Computed values

## Al$_{3}$Mo$_{2}$ (C2/m, no. 12)
HSE06 hybrid DFT results
remark: without LO-TO splitting
highest zone-center phonon frequency: 391 cm-1

## Fe$_{3}$N$_{2}$ (I4/mmm, no. 139)
BEEF-vdW results
remark: not the ground state
net magnetic moment: 0.0 μB/atom

## SnPb$_{2}$Mg$_{2}$S$_{5}$ (R3m, no. 160), at a pressure of 1 GPa
DFT (PBEsol) results
volume: 22 Å³/atom

## CuPS$_{3}$ (P4$_{2}$/mnm, no. 136)
DFT-LDA results
calculated band gap: 1.0 eV
experiment: band gap 2.2 eV (298 K, UV-vis diffuse reflectance)

## HfZnO$_{3}$ (R3c, no. 161), using the ZnTiO$_{3}$ cell parameters
r2SCAN meta-GGA results
static dielectric constant: 16

## Pd$_{2}$Te$_{2}$IBr$_{3}$ (Pm, no. 6)
rev-vdW-DF2 results
remark: without LO-TO splitting
highest zone-center phonon frequency: 208 cm-1

## InScSrO$_{4}$ (Cmc2$_{1}$, no. 36)
DFT (PBEsol) results
static dielectric constant: 21

## ordered Cs$_{0.5}$Rb$_{1.5}$Se (P-4m2, no. 115), using the CsRb$_{3}$S$_{2}$ cell parameters
HSE06 hybrid DFT results
calculated smallest direct gap: 2.861 eV

## Co$_{6}$VMnSi$_{4}$ (C2/m, no. 12)
r2SCAN meta-GGA results
volume: 11 Å³/atom

## In$_{2}$GaRbCl$_{6}$ (R3, no. 146), using the RbScIn$_{2}$Cl$_{6}$ cell parameters
DFT (PBEsol) results
lowest optical phonon at the zone centre (negative if imaginary): 37.59 cm⁻¹

## AuZn2Al6 (P-62m)
DFT (PBEsol) results
lowest optical phonon at the zone centre (negative if imaginary): 81.86 cm⁻¹
resistivity from phonons at 300 K (in the basal plane): 13.64 μΩ cm
resistivity from phonons at 300 K (along c): 7.874 μΩ cm
electron-phonon coupling constant λ: 0.477
electrons' mean free path at 300 K: 10.92 nm

## NbCd2 (P6/mmm)
AM05+SOC results
volume: 19 Å³/atom

## AgPt$_{5}$ (P4/mmm, no. 123)
vdW-DF-C09 results
formation energy: 0.0 eV/atom

## Al$_{3}$InP$_{2}$As$_{2}$ (Amm2, no. 38)
GFN1-xTB (tight binding) results
volume: 23 Å³/atom

## SrCO$_{3}$ (R3m, no. 160)
MS-PBEl results
formation energy: -2.2 eV/atom
experiment: SrCO3 (strontianite, Pnma): formation enthalpy -1218.7 kJ/mol (298 K)

## InAlLa$_{2}$O$_{6}$ (R-3, no. 148)
DFT (PBEsol) results
remark: doubtful
hole mass (harmonic mean over directions): 1.502 m_e

## Al$_{2}$P (P-3m1, no. 164)
MS0 results
calculated band gap: 0.0 eV

## BaN$_{6}$ (Fddd, no. 70)
r2SCAN meta-GGA results
mean electron effective mass: 0.84 m_e

## BaKP (F-43m, no. 216)
PBEsol+D3(BJ) results
remark: doubtful
mean electron effective mass: 0.26 m_e

## AlNi$_{2}$Y (P6$_{3}$/mmc, no. 194), using the ScNi$_{2}$Al cell parameters
PBEsol+SOC results
density of states within about 0.2 eV of the Fermi level: 0.555 states/eV per atom

## AlTlZnSe$_{2}$STe (P1, no. 1)
r2SCAN+rVV10 results
remark: doubtful
mean electron effective mass: 0.18 m_e

## LaSb$_{2}$O$_{4}$Br (P4/mmm, no. 123)
r2SCAN meta-GGA results
hole mass (harmonic mean over directions): 0.805 m_e

## VSi$_{2}$ (P6$_{2}$22, no. 180), using the HfSi$_{2}$ cell parameters
DFT (PBEsol) results
density of states within about 0.2 eV of the Fermi level: 0.688 states/eV per atom

## Al$_{2}$Ga$_{2}$InN$_{5}$ (Imm2, no. 44)
DFT (PBEsol) results
formation energy: -0.8 eV/atom